{"compound": "SnAg2SbBi2", "space_group": "Cm", "method": "WC", "density of states within about 0.2 eV of the Fermi level [states/eV per atom]": 0.367}
{"compound": "Pb2FeTaO6", "space_group": "P4/mmm", "system": "biaxial ε_∥ = -3.6%, (110) plane", "method": "OFR2", "remark": "not the ground state", "density of states within about 0.2 eV of the Fermi level [states/eV per atom]": 0.300, "spin polarisation near the Fermi level [%]": -46.23, "largest spin moment on one atom [μB]": 3.152, "experimental value": "unstrained Pb2FeTaO6 (alloy, R3m): ordered moment 3.08 μB (for Fe, 10 K, neutron powder diffraction)"}
{"compound": "Mn4Pt2LiCu", "space_group": "C222", "method": "HSE", "density of states within about 0.2 eV of the Fermi level [states/eV per atom]": 0.334, "spin polarisation near the Fermi level [%]": -4.95, "largest spin moment on one atom [μB]": 4.455}
{"compound": "Cu2SnO2Te", "space_group": "Imm2", "method": "GGA-PBEsol", "remark": "doubtful: it relaxed to a cell whose proportions differ from the given one's by over 8%", "density of states within about 0.2 eV of the Fermi level [states/eV per atom]": 0.730}
{"compound": "Hf2ZrN", "space_group": "Cmmm", "method": "r²SCAN", "density of states within about 0.2 eV of the Fermi level [states/eV per atom]": 0.420, "mean Fermi velocity [10⁵ m/s]": 4.301}
{"compound": "Hf2VWC4", "space_group": "C2/m", "system": "with the lattice vectors of Hf2NbWC4", "method": "GGA-PBEsol", "density of states within about 0.2 eV of the Fermi level [states/eV per atom]": 0.379}
{"compound": "Pd2HfGe2", "space_group": "I4/mmm", "system": "with the lattice vectors of Co2HfGe2", "method": "MS0", "density of states within about 0.2 eV of the Fermi level [states/eV per atom]": 0.470}
{"compound": "ScZr4Tl5", "space_group": "P4/mmm", "method": "r²SCAN", "remark": "doubtful: the cells may be in different spin or electronic states, so their differences needn't come from the stated change", "density of states within about 0.2 eV of the Fermi level [states/eV per atom]": 0.662}